orthorhombic LaCu4Al (space group Cmmm) was studied in r2SCAN, where its bulk modulus B0 equals 104 GPa.
Within r2SCAN, orthorhombic Ca3Mo2O7 (space group Cmc21) is found to have a ΔEf of -2.70 eV/atom.
Within HSE06, rhombohedral Ge3As2Se6 (space group R-3m) is found to have a computed band gap of 0.53 eV.
rhombohedral InAsTe3 (space group R3m) was studied in r2SCAN+rVV10, where its ΔEf equals -0.18 eV/atom.
Within HSE06, cubic Sr2Sn (space group Fm-3m) is found to have a ΔEf of -0.67 eV/atom.
Within AFQMC on the volume (with the RPA's size correction), tetragonal AgAlGeSe4 (space group I-4) is found to have a bulk modulus K calculated with AFQMC of 39.9 GPa, a V_AFQMC of 24.66 Å³ per atom and an AFQMC volume correction of -3.1 %.
monoclinic CuTaO3 (space group C2/m) was studied in HSE06, where its computed smallest valence-to-conduction band separation at the same k-point equals 2.92 eV and its computed energy gap including spin-orbit interaction equals 2.85 eV. Measurements on CuTaO3 (R-3c) find a band gap of 2.23 eV (powder, diffuse reflectance).
Within r2SCAN, Sc6Ga2O (space group Fm-3m) is found to have a bulk modulus B0 of 86 GPa.
Within r2SCAN, orthorhombic Fe13Ga3 (space group Amm2) is found to have a ρ_calc of 8.02 g cm⁻³, a decomposition energy (negative if stable) of 15 meV/atom, an E_coh of 4.41 eV/atom and an electronic DOS g(EF) of 0.57 per eV per atom.
Within r2SCAN, cubic SmMn7O12 (110) (space group Im-3) is found to have a surface energy of 1.16 J/m2.
BeZnSi2P4 (space group I-42m) was studied in r2SCAN, where its magnetic moment per atom equals 0.00 Bohr magnetons per atom.
Within r2SCAN+rVV10, cubic caesium potassium antimonide (111) is found to have a valence band maximum below the vacuum level of 1.96 eV. Experiment gives CsK2Sb (Fm-3m) an ionisation energy of 1.93 eV (film, photoemission spectral response).